Computed values

| Formula | Symmetry | System | Functional | Remark | Theoretical band-gap energy [eV] | measured |
|---|---|---|---|---|---|---|
| InAl2GaAs2Sb2 | P1 | - | r2SCAN+D3(BJ) | - | 1.15 | - |
| In₄SeS | Amm2 | - | HSE12s | - | 0.00 | - |
| Sc₄RuCuAgGa | R-3m | 2/2 SL | r²SCAN | - | 0.00 | - |
| Ag₄SbBi | F-43m | - | r²SCAN | - | 0.00 | - |
| lead hafnium zirconium oxide Pb₂HfZrO₆ | Amm2 | 2/2 SL | r²SCAN | - | 3.12 | - |
| Sn₂Ge₂SeSTe₂ | Pm | 1/1 SL | PBEsol0 | doubtful: differences from other cells or methods may come from unequal k-meshes, smearings or other settings | 1.21 | - |
| Pb₂SeS | P4/nmm | 2/2 SL | GW (G0W0 from r2SCAN) | - | 0.73 | PbS0.5Se0.5 (alloy, Fm-3m): band gap = 0.33 eV (300 K) |
| La₂FeIrPd₂Sb₄ | P2₁/m | 2/2 SL | PBEsol | - | 0.00 | - |
| Cs2Pb2AsP | R3m | 2 + 2 superlattice | HSE06 | - | 0.78 | - |
| ZrO2 | P42/nmc | - | RS-DDH+SOC | - | 6.04 | band gap = 5.8 eV (tetragonal) |
| LiCuAl2S4 | I-4 | - | TASK | - | 3.24 | - |
| Zn₂Cd₂S₂SeTe | C2 | 1/1 SL | HSE06 | - | 2.00 | - |
| calcium magnesium tin oxide CaMgSn₂O₆ | Amm2 | 1/1 SL | TPSS | - | 2.49 | - |
| zirconium nickel silicide ZrNi₂Si₂ | I4/mmm | - | revTPSS | - | 0.00 | - |
| PbSeS | P2/m | 1/1 SL | HSE06 | - | 0.92 | - |
| TiSnSe₂S₂ | P2/m | 2/2 SL | LDA | - | 0.00 | - |
| Ti-Cu-Al compound Ti₂CuAl₃ | P-6m2 | - | r²SCAN | - | 0.00 | - |
| CsSbS₂ | R3m | - | RS-DDH | - | 1.34 | - |
| W-Pt-Al-Cu compound W₂Pt₂AlCu | P4mm | 1/1 SL | LDA | - | 0.00 | - |
| Hf-Ni-Ag-Hg compound Hf₂Ni₈AgHg | P-4m2 | 1/1 SL | HSE06 | - | 0.00 | - |
| Sc-Ti-Cu-Al compound ScTiCuAl₃ | P-6m2 | 2/2 SL | PBEsol | - | 0.00 | - |
| strontium calcium niobium oxide SrCaNb₂O₆ | P4/mmm | 2/2 SL | HSE06 | - | 0.00 | - |
| lithium manganese bromide Li₂MnBr₄ | Cmmm | - | HISS | - | 5.16 | - |
| Pb₂Sn₄S₄TeSe | Cm | 1/1 SL | HSE06 | - | 1.24 | - |